Simulation summary

Formula & Space group & Functional & Remark & Formation energy [eV per atom] & experiment \\
\hline
ordered TaS1.5Se0.5 & No. 156 & PBE+D3(BJ) & - & -1.08 & - \\
PtS2 & Pa-3 & r²SCAN & doubtful: it includes the strain energy of another functional's geometry & -0.17 & PtS2 (P-3m1): formation enthalpy = -26.64 kcal/mol, or -0.3851 eV/atom (298 K) \\
CdZnGe2O6 & No. 146 & PBEsol & doubtful: it includes the strain energy of another functional's geometry & -1.56 & - \\
Zn3NCl3 & No. 221 & PBEsol & - & -0.35 & - \\
PdAs2S6 & No. 12 & LDA & - & -0.22 & - \\
Sn3S2Te & No. 139 & MACE-MPA-0 (machine-learned potential) & - & -0.33 & - \\
ZnHgMgTe3 & No. 156 & PBE & - & -0.47 & - \\
Co4LaB & No. 191 & PBE & - & -0.21 & - \\
Co9Nb2Zr & No. 139 & PBE & - & -0.09 & - \\
HfTiN2 & P4/mmm & RPBE & - & -1.47 & - \\
Pt2Co2SiSn3 & No. 6 & PET-OMat-S (machine-learned potential) & - & -0.33 & - \\
A15 GaMo3 & No. 223 & PBE & doubtful: it includes the strain energy of another functional's geometry & -0.15 & formation enthalpy = -66.4 kJ/mol (powder, high-temperature direct synthesis calorimetry) \\
Pd4HfCaP4 & No. 12 & revTPSS & doubtful: it includes the strain energy of another functional's geometry & -0.70 & - \\
TaNbC2 & P-6m2 & r²SCAN & - & -0.58 & - \\
Pd3AlPb2Br2 & Imm2 & LDA & doubtful: it includes the strain energy of another functional's geometry & -0.36 & - \\
ordered Na0.5Li0.5Cl & No. 123 & TPSS & - & -1.82 & - \\
Ni2CrVTa2 & No. 38 & PBE & - & -0.21 & - \\
Al6CuIr & No. 187 & revPBE & - & -0.28 & - \\
TiZrSr2O6 & No. 123 & MACE-MPA-0+D3(BJ) (machine-learned potential) & - & -3.39 & - \\
IrCoPt2Si4 & No. 6 & AM05 & doubtful: it includes the strain energy of another functional's geometry & -0.73 & - \\
SnSi2O6 & C222 & PBE & doubtful: it includes the strain energy of another functional's geometry & -2.14 & - \\
ordered In0.5Ga0.5Sb & No. 21 & PBEsol & - & 0.02 & - \\
Sn2CaSrO6 & No. 123 & MACE-MPA-0 (machine-learned potential) & - & -2.28 & - \\
TiSnO2Se & No. 25 & LDA & - & -1.79 & - \\